Computed values

We ran HSE06 on zinc metagermanate (ZnGeO3) (R32) and found that its volume is 9.8 Å³ per atom.
We ran PBEsol on Cr3IrN (Pm-3m) and found that its volume is 10.7 Å³ per atom.
We ran HSE06 on Ti4N3O (Cmmm) and found that its volume is 9.4 Å³ per atom.
We ran rev-vdW-DF2 on Ag2WBr6 (R-3) (+1.5% biaxial strain in the (0001) plane) and found that its volume is 27.5 Å³ per atom.
When CO2 (P42/mnm) (at 0.5 GPa) is calculated with PET-OMat-S+D3(BJ) (machine-learned potential), the volume is 14.3 Å³ per atom. When CO2 (Pa-3) at ambient pressure is measured, the volume is 14.82 Å³/atom (150 K, diffraction).
We ran r2SCAN on V12PbAs3 (Fm-3) and found that its volume is 13.7 Å³ per atom.
When TiMoSi2C4 (P3m1) is calculated with MACE-MPA-0 (machine-learned potential), the volume is 11.7 Å³ per atom.
We ran PET-OMat-S (machine-learned potential) on ordered Ba0.5Ca0.5Rh2In (P2/m) (+1.2% equibiaxial strain in (001)) and found that its volume is 25.4 Å³ per atom.
When In5PBi4 (I-4) (at a pressure of 3 GPa) is calculated with PET-OMat-S (machine-learned potential), the volume is 34.3 Å³ per atom.
When PdCuSn6 (R-3) is calculated with r2SCAN, the volume is 23.8 Å³ per atom.
When Tl4F3Br (Pmmm) is calculated with SevenNet-l3i5 (machine-learned potential), the volume is 27.0 Å³ per atom.
When TaW6Mo (P4/mmm) is calculated with HSE12s, the volume is 15.9 Å³ per atom.
When TiNi3Ge2 (P63/mmc) (-1.6% axial strain in the [0001] direction) is calculated with SevenNet-0 (machine-learned potential), the volume is 12.9 Å³ per atom.
When RuMo3 (P21/m) (at 3 GPa) is calculated with CHGNet 0.3.0 (machine-learned potential) (remark: doubtful: it relaxed to a cell whose proportions differ from the given one's by over 8%), the volume is 15.3 Å³ per atom.
When TiW2Mo4Al (R3m) (R3m ordering, 50% unlike pairs) is calculated with PBEsol, the volume is 15.3 Å³ per atom.
When CaLaIr4As4 (P4/mmm) (+1.5% equibiaxial strain in (001)) is calculated with PET-MAD-S 1.6 (machine-learned potential), the volume is 19.3 Å³ per atom.